Crystal & Symmetry & Case & Theory & Result & measured \\
\hline
Mn2TiSe4 & Cm & at 300 K & r2SCAN meta-GGA & phonon thermal conductivity 1.5 W/mK; isotopically pure lattice thermal conductivity 1.5 W/mK; lattice thermal conductivity at a grain size of 100 nm 1.2 W/mK; phonon thermal diffusivity 0.78 mm²/s; isochoric heat capacity per unit volume 1.88 MJ/(m³ K); heat-capacity-weighted anharmonic phonon linewidth as a percentage of frequency 4.0 & - \\
orthorhombic Cd2 O1 Se1 & #36 & at T = 300 K & r2SCAN meta-GGA & phonon thermal conductivity 1.7 W/mK; isotopically pure lattice thermal conductivity 1.8 W/mK; lattice thermal conductivity at a grain size of 100 nm 1.4 W/mK; phonon thermal diffusivity 0.93 mm²/s; isochoric heat capacity per unit volume 1.87 MJ/(m³ K); heat-capacity-weighted anharmonic phonon linewidth as a percentage of frequency 3.9 & - \\
rhombohedral Zr$_2$Ru$_3$Sb$_2$ (zirconium ruthenium antimonide) & #160 & at T = 600 K & r2SCAN meta-GGA & phononic part of the thermal conductivity for heat flow along the crystallographic a axis 5.9 W/mK; κ$_{lat}$ (b axis) 5.9 W/mK; lattice thermal conductivity κ$_l$ in the c direction 5.1 W/mK & - \\
orthorhombic TmCuS$_2$ (thulium copper sulfide) & #62 & at T = 300 K & r2SCAN meta-GGA & phononic part of the thermal conductivity for heat flow along the crystallographic a axis 1.9 W/mK; κ$_{lat}$ (b axis) 2.6 W/mK; lattice thermal conductivity κ$_l$ in the c direction 1.8 W/mK & - \\
monoclinic S3 Sb2 & #12 & at T = 300 K & r²SCAN+rVV10 & phononic part of the thermal conductivity for heat flow along the crystallographic a axis 1.1 W/mK; κ$_{lat}$ (b axis) 4.4 W/mK; lattice thermal conductivity κ$_l$ in the c direction 0.55 W/mK & S3 Sb2 (Pnma): thermal conductivity = 1.3 W/(m K) (300 K) \\
rhombohedral PtS$_2$ (platinum sulfide) & #166 & at T = 600 K & r²SCAN+rVV10 & phonon thermal conductivity 47 W/mK; isotopically pure lattice thermal conductivity 48 W/mK; lattice thermal conductivity at a grain size of 100 nm 20 W/mK; phonon thermal diffusivity 23 mm²/s; isochoric heat capacity per unit volume 2.02 MJ/(m³ K); heat-capacity-weighted anharmonic phonon linewidth as a percentage of frequency 0.63 & - \\
monoclinic F11 Mn6 O1 & #5 & at T = 300 K & r²SCAN+U & phononic part of the thermal conductivity for heat flow along the crystallographic a axis 3.4 W/mK; κ$_{lat}$ (b axis) 3.4 W/mK; lattice thermal conductivity κ$_l$ in the c direction 2.9 W/mK & - \\
monoclinic Na2 O5 Si2 & #14 & at T = 300 K & r2SCAN meta-GGA & phonon thermal conductivity 3.8 W/mK; isotopically pure lattice thermal conductivity 3.8 W/mK; lattice thermal conductivity at a grain size of 100 nm 2.9 W/mK; phonon thermal diffusivity 1.7 mm²/s; isochoric heat capacity per unit volume 2.18 MJ/(m³ K); heat-capacity-weighted anharmonic phonon linewidth as a percentage of frequency 2.6 & - \\
trigonal As1 Ba1 O6 Sb1 & #149 & at T = 600 K & r2SCAN meta-GGA & phononic part of the thermal conductivity for heat flow along the crystallographic a axis 4.8 W/mK; κ$_{lat}$ (b axis) 4.8 W/mK; lattice thermal conductivity κ$_l$ in the c direction 2.2 W/mK & - \\
P6 Sr3 U1 Y2 & C2/m & at T = 600 K & r²SCAN+rVV10 & phonon thermal conductivity 4.2 W/mK; isotopically pure lattice thermal conductivity 4.2 W/mK; lattice thermal conductivity at a grain size of 100 nm 2.8 W/mK; phonon thermal diffusivity 2.6 mm²/s; isochoric heat capacity per unit volume 1.61 MJ/(m³ K); heat-capacity-weighted anharmonic phonon linewidth as a percentage of frequency 1.7 & - \\
monoclinic Hg$_2$ZnTe$_3$ (mercury zinc telluride) & #9 & at T = 300 K & r²SCAN+rVV10 & phonon thermal conductivity 0.60 W/mK; isotopically pure lattice thermal conductivity 0.60 W/mK; lattice thermal conductivity at a grain size of 100 nm 0.43 W/mK; phonon thermal diffusivity 0.48 mm²/s; isochoric heat capacity per unit volume 1.25 MJ/(m³ K); heat-capacity-weighted anharmonic phonon linewidth as a percentage of frequency 6.3 & - \\
tetragonal CaZnF$_4$ (calcium zinc fluoride) & #88 & at T = 300 K & r2SCAN meta-GGA & phonon thermal conductivity 2.2 W/mK; isotopically pure lattice thermal conductivity 2.2 W/mK; lattice thermal conductivity at a grain size of 100 nm 2.0 W/mK; phonon thermal diffusivity 0.76 mm²/s; isochoric heat capacity per unit volume 2.83 MJ/(m³ K); heat-capacity-weighted anharmonic phonon linewidth as a percentage of frequency 6.3 & - \\
hexagonal Fe1 I3 O9 & #173 & at T = 600 K & r2SCAN meta-GGA & phonon thermal conductivity 0.96 W/mK; isotopically pure lattice thermal conductivity 0.96 W/mK; lattice thermal conductivity at a grain size of 100 nm 0.89 W/mK; phonon thermal diffusivity 0.38 mm²/s; isochoric heat capacity per unit volume 2.54 MJ/(m³ K); heat-capacity-weighted anharmonic phonon linewidth as a percentage of frequency 6.1 & - \\
GdFeO3-type YTiO$_3$ & - & at T = 600 K & r²SCAN+U & phononic part of the thermal conductivity for heat flow along the crystallographic a axis 3.3 W/mK; κ$_{lat}$ (b axis) 3.2 W/mK; lattice thermal conductivity κ$_l$ in the c direction 3.1 W/mK & - \\
gadolinite-(Y) (Y$_2$Be$_2$FeSi$_2$O$_{10}$) & - & at T = 300 K & r²SCAN+U & phononic part of the thermal conductivity for heat flow along the crystallographic a axis 6.7 W/mK; κ$_{lat}$ (b axis) 5.7 W/mK; lattice thermal conductivity κ$_l$ in the c direction 6.1 W/mK & - \\
trigonal SrIr$_2$P$_2$ (strontium iridium phosphide) & #154 & at T = 600 K & r2SCAN meta-GGA & phonon thermal conductivity 3.2 W/mK; isotopically pure lattice thermal conductivity 3.3 W/mK; lattice thermal conductivity at a grain size of 100 nm 2.3 W/mK; phonon thermal diffusivity 1.5 mm²/s; isochoric heat capacity per unit volume 2.16 MJ/(m³ K); heat-capacity-weighted anharmonic phonon linewidth as a percentage of frequency 1.7 & - \\
tetragonal Ba$_2$MnO$_4$ (barium manganese oxide) & #139 & at T = 600 K & r²SCAN+U & phononic part of the thermal conductivity for heat flow along the crystallographic a axis 3.7 W/mK; κ$_{lat}$ (b axis) 3.7 W/mK; lattice thermal conductivity κ$_l$ in the c direction 1.6 W/mK & - \\
monoclinic Ba$_2$AgAlS$_4$ (barium silver aluminum sulfide) & #14 & at T = 300 K & r²SCAN+rVV10 & phonon thermal conductivity 0.81 W/mK; isotopically pure lattice thermal conductivity 0.81 W/mK; lattice thermal conductivity at a grain size of 100 nm 0.67 W/mK; phonon thermal diffusivity 0.54 mm²/s; isochoric heat capacity per unit volume 1.50 MJ/(m³ K); heat-capacity-weighted anharmonic phonon linewidth as a percentage of frequency 5.3 & - \\
Ba2MgB6O12 & R-3 & at 300 K & r2SCAN meta-GGA & phonon thermal conductivity 2.7 W/mK; isotopically pure lattice thermal conductivity 2.7 W/mK; lattice thermal conductivity at a grain size of 100 nm 2.0 W/mK; phonon thermal diffusivity 1.2 mm²/s; isochoric heat capacity per unit volume 2.16 MJ/(m³ K); heat-capacity-weighted anharmonic phonon linewidth as a percentage of frequency 3.4 & - \\
Al2 Bi1 Se4 & P4/nnc & at T = 300 K & r²SCAN+rVV10 & phonon thermal conductivity 3.3 W/mK; isotopically pure lattice thermal conductivity 3.3 W/mK; lattice thermal conductivity at a grain size of 100 nm 1.9 W/mK; phonon thermal diffusivity 2.3 mm²/s; isochoric heat capacity per unit volume 1.41 MJ/(m³ K); heat-capacity-weighted anharmonic phonon linewidth as a percentage of frequency 1.1 & - \\
tetragonal As1 Cu1 Ga2 S2 & #119 & at T = 600 K & r2SCAN meta-GGA & phononic part of the thermal conductivity for heat flow along the crystallographic a axis 5.0 W/mK; κ$_{lat}$ (b axis) 5.0 W/mK; lattice thermal conductivity κ$_l$ in the c direction 3.4 W/mK & - \\
monoclinic NaSi (sodium silicide) & #15 & at T = 300 K & r2SCAN meta-GGA & phonon thermal conductivity 0.73 W/mK; isotopically pure lattice thermal conductivity 0.73 W/mK; lattice thermal conductivity at a grain size of 100 nm 0.68 W/mK; phonon thermal diffusivity 0.46 mm²/s; isochoric heat capacity per unit volume 1.60 MJ/(m³ K); heat-capacity-weighted anharmonic phonon linewidth as a percentage of frequency 7.7 & - \\
2H-Ge & - & at T = 600 K & r2SCAN meta-GGA & phonon thermal conductivity 23 W/mK; isotopically pure lattice thermal conductivity 25 W/mK; lattice thermal conductivity at a grain size of 100 nm 11 W/mK; phonon thermal diffusivity 13 mm²/s; isochoric heat capacity per unit volume 1.78 MJ/(m³ K); heat-capacity-weighted anharmonic phonon linewidth as a percentage of frequency 1.0 & - \\
alpha-CoV2O6 & C2/m & at 600 K & r²SCAN+U & phonon thermal conductivity 2.8 W/mK; isotopically pure lattice thermal conductivity 2.8 W/mK; lattice thermal conductivity at a grain size of 100 nm 2.6 W/mK; phonon thermal diffusivity 0.84 mm²/s; isochoric heat capacity per unit volume 3.36 MJ/(m³ K); heat-capacity-weighted anharmonic phonon linewidth as a percentage of frequency 7.4 & - \\